Computed values

formula  space group  system  functional  remark  result  experimental value
C₁₈H₁₈Cl₂N₂O₂  No. 2  -1% biaxial strain in the (010) plane  HSE06+D3(BJ)  -  theoretical minimum direct band gap 3.884 eV; hole effective mass m_h* harmonically averaged over directions 2.869 mₑ  -
Ca2SnO4  Fddd  on the lattice of Sr2SnO4  AM05  -  theoretical minimum direct band gap 2.302 eV  unstrained Ca2SnO4 (Pbam): band gap = 5.05 eV
SiO₂  No. 14  -  HSE06  -  theoretical minimum direct band gap 7.445 eV; hole effective mass m_h* harmonically averaged over directions 3.236 mₑ  SiO2 (P42/mnm): optical gap = 8.75 eV (single crystal, 290 K, optical absorption threshold)
RbMg₄PAs₂  No. 123  on the lattice of CsMg4PAs2  DD-r2SCANH  -  theoretical minimum direct band gap 2.377 eV  -
Ca₂HfGeO₆  No. 87  -  GW (G₀W₀@PBEsol)  -  theoretical minimum direct band gap 6.562 eV; median optical transition energy E_med 11.38 eV  -
Ba₂Mg₂Sb₃  No. 12  +1% uniaxial strain along [001]  HSE12s  -  theoretical minimum direct band gap 0.710 eV  -
dolomite (CaMgC₂O₆)  -  -  rev-vdW-DF2  -  theoretical minimum direct band gap 5.435 eV  -
C₆H₆Br₂N₂O  No. 2  on the lattice of C6H6I2N2O  r2SCAN+D3(BJ)  -  theoretical minimum direct band gap 3.046 eV  -
Ca₂Al₂O₅  No. 71  -  GW (G₀W₀@PBEsol)  -  theoretical minimum direct band gap 4.311 eV  -
PbI4  I-42m  -  N12-SX  -  theoretical minimum direct band gap 1.423 eV  -
BrI  No. 63  -3% biaxial strain in the (001) plane, other dimensions held  HSE06+D3  -  theoretical minimum direct band gap 2.506 eV; mean biaxial stress (tension positive) -0.328 GPa  -
As₄SiS₈  No. 216  at 4.5 GPa  r2SCAN  -  theoretical minimum direct band gap 1.970 eV  -
ZnSnAsP  No. 24  +2.4% uniaxial strain along [100]  HSE06  -  theoretical minimum direct band gap 1.079 eV; hole effective mass m_h* harmonically averaged over directions 0.163 mₑ; total energy per atom referenced to zero strain 2.906 meV per atom; uniaxial stress σ (positive in tension) 1.728 GPa  -
ZrSi₃O₈  No. 65  -  HSE06  -  theoretical minimum direct band gap 4.788 eV  -
BiSF  No. 129  -  PBEsol  -  theoretical minimum direct band gap 1.691 eV  -
ZrGa₂F₈  No. 12  on the lattice of TiGa2F8  evGW@r2SCAN  -  theoretical minimum direct band gap 8.498 eV  -
Pb₂SnHf₃O₉  No. 65  on the lattice of Pb2SnTi3O9  r2SCAN  -  theoretical minimum direct band gap 2.484 eV  -
CsKLiSb  P21/m  on the lattice of CsRbLiSb  HSE06  -  theoretical minimum direct band gap 1.689 eV; hole effective mass m_h* harmonically averaged over directions 2.009 mₑ  -
TlYbS2  P63/mmc  on the lattice of CsYbS2  DD-PBE0  4f levels left out  theoretical minimum direct band gap 2.892 eV  -
sphalerite (ZnS)  -  -  CAM-B3LYP  -  theoretical minimum direct band gap 6.120 eV  band gap = 3.7 eV (sphalerite, 0 K)
RbScGaF₇  No. 38  +2.4% uniaxial strain along [001]  MVS  -  theoretical minimum direct band gap 6.091 eV  -
Pb₇S₅Se₂  No. 166  at 6 GPa  HSE06  -  theoretical minimum direct band gap 0.433 eV  -
SrCaZnS₃  No. 63  on the lattice of BaCaZnS3  r2SCAN  -  theoretical minimum direct band gap 2.845 eV  -
LuCl3  P63/m  on the lattice of NpCl3  PBEsol+U  -  theoretical minimum direct band gap 4.444 eV  -